First-principles data

* NbWMo2 (P2/m), +1% biaxial strain in the (001) plane: revTPSS V/N 16 A^3/atom
* SnGe2SiO8 (P2/m), biaxially strained by +1% in the (001) plane: rigid-ion Morse (force field) V/N 10 A^3/atom
* MnBi (P6_3/mmc), biaxially strained by +1.2% in the (0001) plane: DFT-PBEsol V/N 22 A^3/atom; vs experiment: unstrained MnBi (P63/mmc): volume = 24.50 Å³/atom (diffraction)
* MnB2 (P6/mmm): vdW-DF-cx (remark: not the ground state) V/N 7 A^3/atom; vs experiment: volume = 7.93 Å³/atom (diffraction)
* antiperovskite Sr3SnO (Pm-3m), under uniaxial strain of -1% in the [110] direction: PBE+D3(BJ) V/N 27 A^3/atom
* Lu2AgTl (Fm-3m): PET-MAD-S 1.6 (machine-learned potential) V/N 24 A^3/atom
* ZnGeN2 (R3m), biaxially strained by +1.6% in the (0001) plane: DFT (LDA) V/N 11 A^3/atom; vs experiment: unstrained ZnGeN2 (Pna21): volume = 11.40 Å³/atom (diffraction)
* NbW3S6Se2 (P3m1): PBE+D3(BJ) V/N 18 A^3/atom
* alpha-Ga2O3, biaxially strained by -1% in the (0001) plane: GFN1-xTB (tight binding) V/N 10 A^3/atom; vs experiment: unstrained Ga2O3 (C2/m): volume = 10.44 Å³/atom (273 K, diffraction)
* PtCu6Al (R-3m): SevenNet-l3i5 (machine-learned potential) V/N 13 A^3/atom
* BaSrHf2O6 (P4/mmm): DFT-PBEsol V/N 14 A^3/atom
* ordered CdS0.8Se0.2 (R3m): PET-OMat-S (machine-learned potential) V/N 27 A^3/atom
* zinc-blende GaP: DFT (r2SCAN) V/N 20 A^3/atom; vs experiment: volume = 20.24 Å³/atom (diffraction)
* RuPd2Co3Si3 (Amm2): PET-OMat-S (machine-learned potential) V/N 13 A^3/atom
* K2Na4Ni2O5 (P42/mnm): PBE+U V/N 16 A^3/atom
* LiPt2Sn (P63/mmc), -0.75% biaxial strain in the (0001) plane: DFT (r2SCAN) V/N 18 A^3/atom
* MgCd2Te3 (Imm2): SevenNet-l3i5 (machine-learned potential) V/N 36 A^3/atom
* NaLiMg2F6 (Amm2), biaxially strained by +1% in the (100) plane: PET-OMat-S (machine-learned potential) V/N 11 A^3/atom
* Ge5Si (P3m1), biaxially strained by +0.75% in the (11-20) plane: rSCAN V/N 23 A^3/atom
* Li2ZnAl (Fm-3m): PET-MAD-S 1.6 (machine-learned potential) V/N 15 A^3/atom
* body-centered cubic V: DFT-PBEsol V/N 13 A^3/atom; vs experiment: volume = 13.82 Å³/atom (diffraction)
* pyrite-type SnO2 (Pa-3), -2% biaxial strain in the (111) plane: rigid-ion Morse (force field) V/N 11 A^3/atom; vs experiment: unstrained SnO2 (P42/mnm): volume = 11.91 Å³/atom (diffraction)
* Ru2CoPdSi8 (R3m): DFT-PBEsol V/N 14 A^3/atom
* TaCo3 (R-3m), at 15 GPa: PET-OMAD-S (machine-learned potential) V/N 11 A^3/atom; vs experiment: TaCo3 (R-3m) at ambient pressure: volume = 12.21 Å³/atom (diffraction)
* FeCo7 (P4/mmm): SevenNet-0 (machine-learned potential) V/N 11 A^3/atom
* MnCdZn2O4 (P3m1): PET-OMat-S (machine-learned potential) V/N 14 A^3/atom
* RhCuSbAs (P3m1): DFT-PBEsol V/N 17 A^3/atom
* In2Al2Sb3As (R3m): PET-OMAD-S (machine-learned potential) V/N 30 A^3/atom
* La11Ni4In9 (Cmmm): DFT-PBE V/N 27 A^3/atom
* hexagonal WC (P-6m2): PBE+SOC V/N 10 A^3/atom; vs experiment: volume = 10.32 Å³/atom (diffraction)
* YRu2P2 (I4/mmm): r²SCAN+SOC V/N 16 A^3/atom
* AgAlTe2 (I-42d), under uniaxial strain of -1.5% in the [100] direction: DFT (LDA) V/N 29 A^3/atom; vs experiment: unstrained AgAlTe2 (I-42d): volume = 29.31 Å³/atom (diffraction)